{"compound": "AsSbNP", "space_group": "P3m1", "method": "PBE+D3(BJ)", "N(E) within ~0.2 eV of EF [states/eV per atom]": 0.318, "Fermi-surface average of vF [10⁵ m/s]": 5.275}
{"compound": "As1 Ga3 Sb2", "space_group": "P3m1", "method": "DFT-PBE", "volume per atom [Å3/atom]": 28.0}
{"compound": "MgNb2O6", "space_group": "Pbcn", "system": "+1.5% shear strain between [100] and [010]", "method": "DFT-PBEsol", "mh* (harmonic average over directions) [mₑ]": 2.086, "strain energy [meV atom⁻¹]": 0.548, "τ_shear [GPa]": 1.036}
{"compound": "Cd1 Pb1 S1 Se1", "space_group": "R3m", "system": "+1% [0001] uniaxial strain", "method": "DFT-PBE", "volume per atom [Å3/atom]": 25.2}
{"compound": "ZrOS", "space_group": "P213", "method": "CHGNet 0.3.0 (machine-learned potential)", "bulk modulus B [GPa]": 112}
{"compound": "CuAu-ordered CuInS2", "system": "-1% [100] uniaxial strain", "method": "PET-OMAD-S (machine-learned potential)", "volume per atom [Å3/atom]": 20.7, "measured": "unstrained CuInS2 (I-42d): volume 21.20 Å³/atom (diffraction)"}
{"compound": "PbSiC2", "space_group": "P3m1", "method": "SevenNet-l3i5 (machine-learned potential)", "heat of formation [eV atom⁻¹]": 0.83}
{"compound": "ZrTiSe2S2", "space_group": "P3m1", "system": "+1% biaxial strain in the (0001) plane", "method": "DFT (LDA)", "N(E) within ~0.4 eV of EF [states/eV per atom]": 0.247}
{"compound": "tetragonal BaFe2As2", "space_group": "I4/mmm", "system": "+3% uniaxial strain along [110]", "method": "DFT-PBE", "remark": "doubtful", "N(E) within ~0.2 eV of EF [states/eV per atom]": 0.599, "strain energy [meV atom⁻¹]": 6.453, "uniaxial stress (tension positive) [GPa]": 3.564}
{"compound": "Al3 As1 P2", "space_group": "P3m1", "method": "DFT-PBE", "heat of formation [eV atom⁻¹]": -0.58}
{"compound": "Ca1 O4 Se1", "space_group": "F-43m", "method": "HSE06@PBE", "calculated minimum vertical band gap [eV]": 4.402}
{"compound": "Ge3 Pb1", "space_group": "P3m1", "system": "keeping the SnGe3 lattice", "method": "PET-MAD-S 1.6 (machine-learned potential)", "frequency of the lowest Γ-point optical mode (negative values denote imaginary frequencies) [cm⁻¹]": 22.84}
{"compound": "CdSn3O4", "system": "sheet", "method": "DFT (LDA)", "remark": "doubtful", "conduction band minimum below the vacuum level [eV]": 2.57}
{"compound": "Se1 Sn1 Te1 Zn1", "space_group": "Pm", "system": "-2% equibiaxial strain in (001)", "method": "revPBE", "calculated band-gap energy [eV]": 0.00}
{"compound": "Ho1 O8 Rb3 V2", "space_group": "P-3m1", "method": "PBE+U", "heat of formation [eV atom⁻¹]": -2.73}
{"compound": "Mo1 S2 Se2 W1", "space_group": "P3m1", "method": "PET-MAD-S 1.6 (machine-learned potential)", "remark": "doubtful: it includes the strain energy of another functional's geometry", "heat of formation [eV atom⁻¹]": -0.80}
{"compound": "Au1 O6 P1 Sn2", "space_group": "Pmm2", "method": "HSE06@PBE", "calculated minimum vertical band gap [eV]": 1.323}
{"compound": "S1 Se1 Sn4 Te2", "system": "ultrathin sheet, keeping the Ge4SSeTe2 lattice", "method": "DFT (LDA)", "remark": "doubtful", "work function φ [eV]": 4.08}
{"compound": "LiCoF4", "space_group": "P21/c", "system": "-3% uniaxial strain along [100]", "method": "MACE-MPA-0 (machine-learned potential)", "remark": "not the ground state", "frequency of the lowest Γ-point optical mode (negative values denote imaginary frequencies) [cm⁻¹]": 75.85}
{"compound": "NiAs-type CrTe", "space_group": "P63/mmc", "system": "+2% biaxial strain in the (0001) plane", "method": "DFT-PBEsol", "remark": "not the ground state", "N(E) within ~0.2 eV of EF [states/eV per atom]": 1.181, "Fermi-surface average of vF [10⁵ m/s]": 3.112, "highest spin magnetic moment among all atomic sites [μB]": 3.671, "measured": "unstrained CrTe (NiAs type, P63/mmc): ordered moment 2.45 μB (for Cr)"}
{"compound": "Tm2CrFeB4", "space_group": "Pmmn", "method": "DFT-PBE", "heat of formation [eV atom⁻¹]": -0.30}
{"compound": "CrPb2O5", "space_group": "C2/m", "system": "+0.8% uniaxial strain along [100]", "method": "DFT-PBEsol", "strain energy [meV atom⁻¹]": 0.219, "uniaxial stress (tension positive) [GPa]": 0.530}
{"compound": "TaWS4", "system": "sheet, +1.5% uniaxial strain in its plane, at right angles to a shortest lattice vector", "method": "DFT-PBE", "N(E) within ~0.2 eV of EF [states/eV per atom]": 0.400, "strain energy [meV atom⁻¹]": 2.539, "σ2D (uniaxial, tensile positive) [N/m]": 1.813}
{"compound": "corundum-type Ga2O3", "method": "DFT-PBEsol", "me* [mₑ]": 0.20, "measured": "Ga2O3 (alpha (corundum, rhombohedral), R-3c): electron mass 0.316 m_e (film, along c, infrared ellipsometry)"}